DFT results

DFT (PBE) gives ordered ZrVGe0.5Si0.5 in P4mm a V/N of 16.7 A^3/atom.
PET-MAD-S 1.6 (machine-learned potential) gives an isolated sheet of SnSSe an E_form of -0.44 eV atom⁻¹.
DFT-LDA predicts that 1T-NbTe2 in P-3m1 has a V/N of 24.8 A^3/atom. Experiment gives NbTe2 (C2/m) a volume of 26.20 Å³/atom (diffraction).
DFT (PBE) gives Hf5SiN8 in F-43m a harmonic average of the effective mass of holes over crystal directions of 0.728 m_e, an arithmetic mean of the Voigt and Reuss shear moduli of 107.1 GPa, a VRH Young's modulus of 277.0 GPa, an elastic stiffness coefficient c11 of 362.3 GPa and an elastic stiffness coefficient c12 of 154.4 GPa.
DFT (PBE) predicts that HgSb in Pbca has a calculated VBM–CBM gap of 0.00 eV.
DFT (PBEsol) predicts that NbAg in P4/mmm has a bulk elastic modulus of 166 GPa.
DFT (PBE) gives ordered Ba0.5Ca0.5ReH9 in P-3m1 (uniaxial strain ε = +3.6% along [0001]) a V/N of 9.4 A^3/atom.
MACE-MPA-0+D3(BJ) (machine-learned potential) gives ordered Cd2PbSe0.5S2.5 in P3m1 (remark: without LO-TO splitting) a highest Γ-point phonon frequency of 280 cm^-1.
DFT-LDA gives Zn2PCl in P-6m2 (remark: without LO-TO splitting) a highest Γ-point phonon frequency of 267 cm^-1.
r2SCAN meta-GGA predicts that WTaCSi in R3m has a V/N of 13.6 A^3/atom.
AM05 predicts that Pb2SnTiO6 in Amm2 has an electron effective mass m* of 0.37 m_e.
DFT (PBE) predicts that NbZrAlN3 in I4mm has a V/N of 10.6 A^3/atom.